monoclinic As<sub>2</sub>S<sub>2</sub>Se (P2<sub>1</sub>/c), nanosheet, 1 layer | r2SCAN+D3(BJ) | electron effective mass: 0.74 m_0
ceria (CeO<sub>2</sub>), (111)-oriented surface, 9.3 Å film | TASK | computed minimum direct band gap: 2.482 eV [expt.: bulk CeO2 (fluorite, Fm-3m): smallest direct gap 3.37 eV (powder, diffuse reflectance)]
TiP-type ZrP, Hf-on-Zr substitution, 1 in 16 | SCAN | electronic density of states near the Fermi level (within about 0.4 eV): 0.295 states/eV per atom
cubic BaCaAu<sub>2</sub> (Fm-3m) | r2SCAN | electronic density of states near the Fermi level (within about 0.4 eV): 0.627 states/eV per atom
monoclinic HfPt<sub>3</sub>Se<sub>8</sub> (C2/m), nanosheet, 2 layers | rVV10 | cleavage energy: 0.4 J/m^2
trigonal Ni<sub>7</sub>PdSe<sub>8</sub> (P-3m1) | SevenNet-l3i5 (machine-learned potential) | formation energy from the elements: -0.2 eV per atom
monoclinic KFeSe<sub>2</sub> (C2/c), Mn-on-Fe substitution, 1 in 8 | LDA (remark: doubtful: it includes the strain energy of another functional's geometry) | substitution energy: -0.1 eV
orthorhombic CaFeOSe (Pnma) | DD-r2SCANH | computed largest E<sub>g</sub> near the Fermi energy: 2.496 eV | computed HOMO-LUMO gap: 2.496 eV | largest atomic spin magnetic moment: 3.259 Bohr magnetons [expt.: band gap 1.83 eV (orthorhombic layered, corner-shared FeSe2O2 tetrahedra, single crystal, 300 K, single-crystal optical absorption); CaFeOSe (Cmc21): ordered moment 3.52 μB (for Fe, 5 K, powder neutron diffraction)]
tetragonal TiPt<sub>8</sub> (I4/mmm) | HISS | electronic density of states near the Fermi level (within about 0.4 eV): 0.636 states/eV per atom
rhombohedral ScSnO<sub>2</sub> (R-3m) | PBEsol (remark: without LO-TO splitting) | highest phonon wavenumber at q = 0 (without LO–TO splitting): 574 1/cm
orthorhombic Cs<sub>2</sub>CaSe<sub>2</sub> (Ibam) | HISS+SOC | electron effective mass: 0.32 m_0
monoclinic Pd<sub>4</sub>Pt<sub>2</sub>CoAl<sub>2</sub> (Cm) | r2SCAN (remark: doubtful: the run may have ended in a false, metastable or unconverged electronic or spin state) | electronic density of states near the Fermi level (within about 0.4 eV): 0.614 states/eV per atom | spin polarisation near the Fermi level: -49.93 %
monoclinic Ta<sub>3</sub>WS<sub>7</sub>Se (Cm) | r2SCAN+D3(BJ) | electronic density of states near the Fermi level (within about 0.4 eV): 0.485 states/eV per atom
Ge4TeS3Se4 (P1) | rev-vdW-DF2 | electron effective mass: 0.50 m_0
trigonal Ag<sub>2</sub>Cu<sub>3</sub>Al<sub>2</sub> (P3m1), Pd-on-Ag substitution (next to 9 Ag and 3 Al), 25% Pd | LDA | electronic density of states near the Fermi level (within about 0.4 eV): 0.270 states/eV per atom
monoclinic Cd<sub>5</sub>S<sub>2</sub>SeTe<sub>2</sub> (Cm) | PBEsol | volume per atom: 29 Å³/atom
monoclinic FeTa<sub>2</sub>O<sub>6</sub> (C2/m) | r2SCAN | a-axis length: 9.805 Å | unit cell dimension b: 3.774 Å | c-axis lattice parameter: 6.598 Å | mass density: 7.692 g cm⁻³ | average nearest-neighbor distance: 1.877 Å | β (conventional cell): 114.7 degrees [expt.: FeTa2O6 (tapiolite, P42/mnm): density 8.13 g/cm³ (calculated from cell for ideal composition, X-ray density)]
cubic PuAl<sub>3</sub>, neutral Al monovacancy, 32-atom cell, Pu-rich | PBEsol | formation energy: 1.7 eV
triclinic Cu<sub>2</sub>Au<sub>3</sub>Sn (P1) | PET-OMAD-S (machine-learned potential) | Θ<sub>D</sub> (elastic): 150.8 K
trigonal Hf<sub>2</sub>NiCu<sub>3</sub>Ga<sub>2</sub> (P3m1) | HSEsol | electronic density of states near the Fermi level (within about 0.2 eV): 0.300 states/eV per atom
orthorhombic In<sub>3</sub>Al<sub>2</sub>Sb<sub>5</sub>(100) surface (Imm2), 9.0 Å film | PET-OMat-S (machine-learned potential) | surface energy γ: 0.4 J/m^2
RbSO2H (C2/m), neutral Va_Rb (5-fold site), 40-atom host supercell | LDA | total spin magnetic moment of the cell: 0.958 Bohr magnetons | largest atomic spin magnetic moment: 0.354 Bohr magnetons
monoclinic W<sub>2</sub>SiN (P2) | LDA | electronic density of states near the Fermi level (within about 0.4 eV): 0.392 states/eV per atom
rhombohedral CaCu<sub>3</sub>SiGe<sub>3</sub>O<sub>12</sub> (R-3) | MACE-MPA-0 (machine-learned potential) | formation energy from the elements: -1.7 eV per atom
monoclinic BiSb<sub>5</sub>SeTe<sub>8</sub> (Cm), nanosheet, 2 layers | PBEsol+D3(BJ) (remark: doubtful) | valence band maximum below the vacuum level: 4.8 eV
tetragonal TiCoNiZn (I-4m2) | r2SCAN | volume per atom: 12 Å³/atom
monoclinic In<sub>5</sub>Cl<sub>3</sub>I<sub>2</sub>(100) surface (C2/m), 12.7 Å film | r2SCAN | valence band maximum below the vacuum level: 5.3 eV
rhombohedral Hf<sub>4</sub>O (R-3), neutral N in an interstitial position, 30-atom cell, O-rich | TM (remark: doubtful: it includes the strain energy of another functional's geometry) | formation energy: -4.0 eV
TaCu3 (P4/mmm), Ni substituting for Cu (13-fold site), 1 in 24 | r2SCAN | electronic density of states near the Fermi level (within about 0.4 eV): 0.567 states/eV per atom
tetragonal Co<sub>3</sub>Ni<sub>2</sub>Si<sub>5</sub>(110) surface (P4/mmm), 7.9 Å film | r2SCAN | surface energy γ: 0.8 J/m^2
orthorhombic Mg<sub>2</sub>Cu(010) surface (Fddd), 6.7 Å film | BEEF-vdW | work function: 3.9 eV
monoclinic In<sub>2</sub>AlGa<sub>3</sub>P<sub>6</sub> (Cm) | PET-OMAD-S (machine-learned potential) | formation energy from the elements: -0.2 eV per atom